formula  space group  case  theory  remark  result  lab value
Rb2ScAgF6  I4/mmm  substitutional chlorine impurity at the fluorine site, 1 out of 18  HSE06 hybrid DFT  doubtful: it includes the strain energy of another functional's geometry  substitution energy E_sub 2.2 eV  -
InGa4N5  Imm2  neutral H interstitial, 30-atom cell  HSE06 hybrid DFT  -  calculated largest energy gap near the Fermi level 1.837 eV; calculated gap between the highest occupied and lowest unoccupied levels 0.000 eV  InGa4N5 (alloy, P63mc): band gap 2.66 eV (film, 45 nm, band-edge photoluminescence peak)
DyCo2Si2  I4/mmm  -  SevenNet-l3i5 (machine-learned potential)  -  mean atomic volume 15 Å³/atom  volume 14.71 Å³/atom (diffraction)
Zr2AuC  P21/m  neutral Au vacancy, 32-atom cell, from the pure elements  r2SCAN meta-GGA  -  formation energy 2.0 eV  -
InAl3As3Sb  R3m  -  WC  doubtful: it includes the strain energy of another functional's geometry  ΔH_f -0.3 eV atom⁻¹  -
CuGePS  R3m  -  DFT (PBEsol)  -  mean atomic volume 18 Å³/atom  -
FrGaP  Immm  substitutional silicon impurity at the phosphorus site, 16.7% Si doping  r2SCAN meta-GGA  -  unit-cell parameter a 3.930 Å; cell parameter along the b axis 9.635 Å; lattice constant c 11.08 Å; mean distance between the dopant and its 2 nearest neighbours 2.330 Å; lattice volume change on a per-atom basis 1.313 %  -
RbNaHg2Br6  R-3  (11-20) surface, 14.2 Å film  PBEsol+D3  doubtful: the cells may differ in a second way, such as a distortion that only some of them made, so their differences needn't come from the stated change  conduction band minimum below the vacuum level 4.4 eV  -
Sc6As3PS2  P-1  substitutional selenium impurity at the sulfur site, 1 out of 6  r2SCAN meta-GGA  -  near-Fermi-level density of states (DOS, window half-width ≈ 0.4 eV) 0.299 states/eV per atom  -
WReS2Se2  Cm  sheet, 2 layers  rev-vdW-DF2  doubtful  work function φ 4.3 eV  -
Ni  -  substitutional gallium impurity, 1 out of 27  DFT (PBEsol)  -  substitution energy E_sub -1.2 eV  -
Zr3VIn2C2  P3m1  B substituting for C (next to 3 V and 3 Zr), 1 in 8  r2SCAN meta-GGA  -  spin polarization near the Fermi level 4.34 %; maximum local spin moment 1.200 μB  -
Pu2Pt  Pnma  -  r2SCAN meta-GGA  -  near-Fermi-level density of states (DOS, window half-width ≈ 0.4 eV) 2.153 states/eV per atom; spin polarization near the Fermi level 72.88 %; maximum local spin moment 5.519 μB  -
Sc2MnCo3  P-3m1  -  SevenNet-l3i5 (machine-learned potential)  -  mean atomic volume 14 Å³/atom  -
Pb4SSe3  P21/m  neutral Se vacancy (site 3 of 3), 32-atom cell, from the pure elements  PET-MAD-S 1.6 (machine-learned potential)  -  formation energy 2.8 eV  -
CeAu4Zn2  I4/mmm  (100) face, film thickness 6.9 Å  mBEEF  -  magnetic moment per atom 0.2 μB/atom  -